Calculated properties

| Formula | Space group | System | Functional | Volume [A^3/atom] | lab value |
|---|---|---|---|---|---|
| GeZr₄O₁₀ | I4/mmm | pressure: 16 GPa | rigid-ion Morse (force field) | 10.2 | - |
| ZnMg₂O₃ | P-3m1 | ε_[0001] = +1.6%, uniaxial | rigid-ion Morse (force field) | 9.4 | - |
| Al3InN4 | Cm | -0.75% uniaxial strain along [010] | DFT-PBEsol | 11.6 | - |
| diniobium pentoxide | P2/m | - | DFT-PBEsol | 13.7 | Nb2O5 (C2/c): volume = 11.91 Å³/atom (diffraction) |
| cubic perovskite strontium titanium trioxide | - | - | revPBE | 12.4 | volume = 11.85 Å³/atom (diffraction) |
| Pb2CoVO6 | Pmm2 | - | SevenNet-l3i5 (machine-learned potential) | 14.3 | - |
| Al₄CuNi₃ | R-3m | biaxial ε_∥ = +2%, (0001) plane | DFT-PBEsol | 12.4 | - |
| TiZrBa₂O₆ | P4/mmm | - | PW91 | 14.2 | - |
| Al₅GaP₃As₃ | P3m1 | biaxial ε_∥ = +1%, (0001) plane | DFT (LDA) | 21.4 | - |
| TaTiO₄ | Cmmm | pressure: 10 GPa | DFT-PBEsol | 10.7 | - |
| InErLi₂ | Fm-3m | - | DFT-PBE | 21.1 | - |
| Ti₄CN₃ | Cmmm | biaxial ε_∥ = -1%, (001) plane | DFT (LDA) | 9.1 | - |